Computed values

At the r2SCAN level, Ta2NbRu6Pt3 (C2/m, monoclinic) (at 8 GPa) shows a softest optical mode frequency at q = 0 (negative if unstable) of 99.66 cm⁻¹.
At the HSE06 level, B19 TiPt (+3.38% shear strain between [100] and [010]) (remark: without LO-TO splitting) shows an ω_max(Γ) of 262 cm⁻¹.
At the r2SCAN level, BaCdSn (P6_3/mmc, hexagonal) shows a softest optical mode frequency at q = 0 (negative if unstable) of 32.20 cm⁻¹.
At the PET-OMat-S (machine-learned potential) level, TlInCd2F4Cl2 (I4mm, tetragonal) (at 4 GPa) shows a volume of 20.4 Å³/atom.
According to PBEsol, Nb6V4CrFe (C2/m) has a D_calc of 8.123 g/cm³, an average nearest-neighbour interatomic distance of 2.659 Å, a b-axis lattice constant of 6.175 Å, a lattice parameter β (conventional cell) of 108.1 degrees, an average distance d_avg from Cr to the 8 nearest atoms of 2.660 Å and an average distance d_avg from Fe to the 8 nearest atoms of 2.660 Å.
According to MACE-MPA-0+D3(BJ) (machine-learned potential), β-oxalic acid (C2H2O4) (at 1 GPa) (remark: doubtful: it relaxed to a cell whose proportions differ from the given one's by over 8%; without LO-TO splitting) has an ω_max(Γ) of 2520 cm⁻¹.
According to PBEsol, TaTiCo6 (P4/mmm, tetragonal) has a B0 of 257 GPa.
According to r²SCAN+rVV10, CoC2N2S2 (C2/m, monoclinic) (at 1 GPa) has a unit cell dimension a of 10.49 Å, a b-axis lattice constant of 3.636 Å, a c-axis length of 5.883 Å, a D_calc of 2.679 g/cm³, an average nearest-neighbour interatomic distance of 1.416 Å and a minimum first-shell coordination distance d_min of S of 1.639 Å. Experiment gives CoC2N2S2 (C2/m) at ambient pressure a density of 1.955 g/cm³. Experiment gives CoC2N2S2 (C2/m) a = 10.612, b = 3.709, c = 6.14 Å (1.5 K, neutron powder diffraction, on the paper's own axes).
According to PBEsol, BaMg2As2O8 (R-3, rhombohedral) (at 3 GPa) has a softest optical mode frequency at q = 0 (negative if unstable) of 92.70 cm⁻¹, a mean clamped-ion dielectric constant of 3.332, a static refractive index n(0) averaged over directions of 1.825 and an extraordinary minus ordinary refractive index of -0.024.
According to r2SCAN, Mo4VRu (P4/mmm, tetragonal) has a volume of 14.9 Å³/atom.
According to HSE06, ScAl2N3 (P-6m2, hexagonal) (+0.75% uniaxial strain along [1-100]) has a calculated direct band gap of 3.706 eV, an E_strained − E_unstrained of 0.221 meV per atom and a σ_uniaxial (tensile > 0) of 1.311 GPa.
According to HSE06, Pb3Ge7 (R3m, rhombohedral) (on the lattice of Sn3Ge7) has a calculated band gap of 0.00 eV.